Within PBEsol, AlCa3 (space group No. 225) is found to have an elastic constant C44 of 27.14 GPa, a Poisson's ratio (Hill average) of 0.262, a longitudinal speed of sound in a polycrystal of 4.927 km/s, a transverse speed of sound in a polycrystal of 2.800 km/s and an elastic Debye temperature of 298.1 K. Within PW91, HfS8Sn3 (space group No. 166) is found to have an electron effective mass of 0.43 m_e. Within PBEsol, YInGa4Al2N8 (space group Pm) (-1.2% uniaxial strain along [100]) is found to have an electron effective mass of 0.19 m_e. rock salt titanium monocarbide (space group No. 225) was studied in revPBE, where its density of states at the Fermi level equals 0.149 states/eV per atom. Experiment gives unstrained CrGe3La (hexagonal BaNiO3-type, P63/mmc) an ordered moment of 1.22 μB (for Cr, neutron diffraction). CrGe3La (space group No. 194) ((0001) in-plane biaxial strain of -3%, no out-of-plane cell relaxation) was studied in PBEsol, where its density of states within about 0.2 eV of the Fermi level equals 0.355 states/eV per atom, its spin polarisation near the Fermi level equals -64.27 %, its largest spin moment on one atom equals 1.296 μB, its energy relative to the unstrained cell equals 33.96 meV/atom and its mean in-plane stress, positive in tension equals -10.48 GPa. A 2D slab of Al4SSe2Te (under an in-plane biaxial strain of +1.5%) was studied in PBE+D3(BJ) (remark: doubtful), where its ionization potential equals 5.7 eV. Within r2SCAN, NiSi (space group P63/mmc) (remark: doubtful: it includes the strain energy of another functional's geometry) is found to have an energy relative to the Pmmn structure of 38.58 meV/atom. Within PBE0+D4, Cd4S5TeZn2 (space group No. 156) is found to have a calculated band gap of 1.8 eV. BiFeTe2Zr2 (space group No. 115) (biaxially strained by -1.5% in the (001) plane) was studied in PBEsol, where its strain normal to the (001) plane equals 1.421 %. Pt2Se4Te2V (space group No. 12) (uniaxial [010] strain of +0.8%) was studied in PBE+D3(BJ), where its longest distance from Se to its first shell of neighbours equals 2.574 Å and its mean transverse strain equals -0.307 %. manganese metal (space group No. 229) was studied in PBEsol (remark: not the ground state), where its magnetic moment equals 0.8 μB/atom. HfO9Pb3Zr2 (space group No. 156) was studied in MACE-MPA-0 (machine-learned potential), where its volume equals 15 Å³/atom. Within PBE, BSc3Sn (space group No. 221) (uniaxial [111] strain of +1%) is found to have an energy relative to the unstrained cell of 0.867 meV/atom and a uniaxial stress, positive in tension of 1.431 GPa. Within PW91, Li2NbO6Ta (space group No. 5) (uniaxial [001] strain of +2%) (remark: doubtful) is found to have a hole mass (harmonic mean over directions) of 1.540 m_e. Within PBE+D3(BJ), H2LiN (space group No. 70) is found to have an energy relative to the I-4 structure of 0.88 meV/atom. Within MACE-MPA-0 (machine-learned potential), Ga2PAs (space group Pmn21) (+1% biaxial strain in the (001) plane) is found to have an energy relative to the unstrained cell of 1.539 meV/atom and a mean in-plane stress, positive in tension of 1.093 GPa. Within EAM (force field), CoFeNiPt (space group No. 47) (uniaxial [010] strain of -1%) is found to have a volume of 12 Å³/atom. CoMg2 (space group No. 164) was studied in PET-OMat-S (machine-learned potential), where its bulk modulus equals 55 GPa. Within PBE+U, Cd8Eu3Pd4 (space group No. 225) is found to have a formation energy of -0.4 eV/atom. When unstrained TiO2 (P42/mnm) is measured, the volume is 10.41 Å³/atom (diffraction). rutile titania (biaxially strained by +1.5% in the (001) plane) was studied in SevenNet-l3i5 (machine-learned potential), where its volume equals 11 Å³/atom. Measurements on BiFeO3 (perovskite) find a saturation moment per atom of 0.01 μB (in a saturating field, 5 K, weak ferromagnetism of canted antiferromagnet, epitaxial film, SQUID magnetometry). Within PBE+U, α-BFO (biaxially strained by +2.4% in the (0001) plane) is found to have a magnetic moment of 0.0 μB/atom. rock salt silver monofluoride was studied in MS2, where its mean Fermi velocity equals 2.099 10⁵ m/s. O6Sr2TiZr (space group No. 87) was studied in r2SCAN (remark: doubtful: it includes the strain energy of another functional's geometry), where its formation energy equals -3.5 eV/atom. Within PBE, AgLiPd2 (space group No. 225) (fixed Pd2AgCu cell) is found to have a mean Fermi velocity of 3.589 10⁵ m/s. Within WC, Br6Cs5Rb (space group No. 10) is found to have an electron effective mass of 0.30 m_e. Within PBEsol, SrAg2Si2 (space group I4/mmm) (-1% biaxial strain in the (001) plane) (remark: without LO-TO splitting) is found to have a highest zone-center phonon of 410 cm-1. Si7C3Ge4 (space group R3m) (-3% biaxial strain in the (0001) plane, other dimensions held) was studied in PBE, where its density of states within about 0.4 eV of the Fermi level equals 0.173 states/eV per atom and its mean in-plane stress, positive in tension equals -6.115 GPa. Within PBE+D3(BJ), Pt2Se6V (space group No. 12) is found to have a lattice constant a of 19.06 Å, a lattice constant b of 3.658 Å, a lattice constant c of 5.164 Å, a density of 8.439 g/cm³, a mean distance to the nearest neighbour of 2.516 Å and a β of the conventional cell of 90.30 °. Au5Ga (space group R32) was studied in PBE, where its volume equals 18 Å³/atom. InO6Sn2Ta (space group No. 123) was studied in PET-OMat-S (machine-learned potential), where its volume equals 14 Å³/atom. Within LDA, NbO4W (space group No. 65) is found to have a volume of 11 Å³/atom. strontium hafnate (space group No. 127) was studied in MACE-MPA-0 (machine-learned potential), where its energy relative to the Pm-3m structure equals -21.72 meV/atom.